[r²SCAN+rVV10] ordered Hg0.75Zn0.25F in P21/c, #14: formation energy = -1.65 eV atom⁻¹
[PBEsol] Pt20OsNi15Co4 in I4/m, #87: bulk modulus B = 257 GPa
[r2SCAN] CuSc2C2 in I4/mmm, #139: volume per atom = 13.3 A^3/atom
[r2SCAN] AgBaGe in P63/mmc, #194: mass density = 6.09 g/cc, energy relative to competing phases = 59 meV per atom, atomization energy per atom = 3.38 eV atom⁻¹, DOS(EF) = 0.89 per eV per atom
[HSE06] TiSi2P4 in R3m, #160: computed electronic band gap = 0.85 eV
[r2SCAN] cerium monosilicide (CeSi) in Cmcm, #63: maximum magnetic moment on an individual atom = 1.10 Bohr magnetons, Js = 0.00 T, magnitude of the spin polarization at the Fermi level = 0.00 %, E(lowest non-FM order) − E(FM) = -14 meV per magnetic atom [experiment: CeSi (orthorhombic FeB-type, Pnma): saturation moment per atom = 0.875 μB (single crystal)]
[r2SCAN] VP2O7 in P-1, #2: formation energy = -2.43 eV atom⁻¹
[r2SCAN] Pt2Ni4W3 in C2/m, #12: shear modulus of elasticity = 116 GPa, elastic modulus = 307 GPa
[r2SCAN] AlPbBaSbO6 in F-43m, #216: computed electronic band gap = 2.55 eV
[r2SCAN] K2Sb4O11 in R-3c, #167: volume per atom = 12.3 A^3/atom
[r2SCAN] Sc12V8C19 in R3m: shear modulus of elasticity = 128 GPa, elastic modulus = 311 GPa
[r2SCAN] Co2Fe3Mn3Zr4 in Amm2, #38: net spin moment = 1.23 μB/atom
[r²SCAN+rVV10] In31IrSb32 in Cm, #8: energy relative to competing phases = 38 meV per atom, DOS(EF) = 0.08 per eV per atom
[r2SCAN] TaNb2Pb in P4/nmm: mass density = 11.27 g/cc, atomization energy per atom = 5.81 eV atom⁻¹, DOS(EF) = 0.896 per eV per atom
[HSE06] HfGe2O6 in P-31m: computed electronic band gap = 5.84 eV
[r²SCAN+rVV10] SnKRbCsBS5 in P-1, #2: average surface energy γ_avg of the Wulff particle = 0.24 J m⁻², percentage area of the main crystallographic form in the equilibrium habit = 33 %, Wulff shape flatness = 1.34, equilibrium crystal shape (ECS) elongation = 1.06, sphericity Ψ of the equilibrium particle shape = 0.88, formation energy E_f of 5 nm NPs = -1.016 eV atom⁻¹
[r2SCAN] Bi2Ge2O7 in Fd-3m, #227, (211)-oriented surface: specific surface energy = 0.77 J m⁻²
[r2SCAN] Ag5Sc in P-62m, #189: volume per atom = 17.9 A^3/atom
[r²SCAN+rVV10] RbGa3F8 in P4/nmm: mass density = 4.42 g/cc, energy relative to competing phases = 44 meV per atom, atomization energy per atom = 4.22 eV atom⁻¹
[HSE06] TlGeTeO6 in P312: computed electronic band gap = 1.73 eV
[r2SCAN] KTaN2 in R-3m: shear modulus of elasticity = 98 GPa, elastic modulus = 239 GPa
[r2SCAN] Ti6RhGa in P4/mmm: bulk modulus B = 135 GPa
[r2SCAN] C3S (Ca3SiO5) in P63mc, #186: volume per atom = 13.6 A^3/atom [experiment: Ca3SiO5 (Cm): volume = 13.36 Å³/atom (diffraction)]
[r²SCAN+rVV10] Si2S3 in P-31m: net spin moment = 0.00 μB/atom
[PBEsol] Bi2PbNi in Pnma, #62, (101)-oriented surface, spin polarisation off: vacuum work function = 3.79 eV
[r2SCAN] ordered K1.5Na0.5Sn2O3 in R3, #146, (0001)-oriented surface: specific surface energy = 0.53 J m⁻²
[HSE06] Sn3CaF12 in P1, #1: computed direct band gap = 4.99 eV, computed SOC-corrected band gap = 4.69 eV
[r2SCAN] NiHfSb in P63/mmc, #194, spin polarisation off: mass density = 10.72 g/cc, atomization energy per atom = 5.11 eV atom⁻¹, DOS(EF) = 0.145 per eV per atom
[r²SCAN+U] Ni7YAg23KF48 in P-1, #2: net spin moment = 0.09 μB/atom
[r²SCAN+rVV10] Hf3TlTe2 in P4/mmm, #123: formation energy = -0.53 eV atom⁻¹
[HSE06] TeSe4 in Cc, #9: computed electronic band gap = 1.26 eV [experiment: Te0.2Se0.8 (alloy, P3121): band gap = 1.53 eV (film, transmittance and reflectance)]
[r²SCAN+rVV10] Ga2Y2SrO5S2 in I4/mmm, #139, (001)-oriented surface: specific surface energy = 0.55 J m⁻²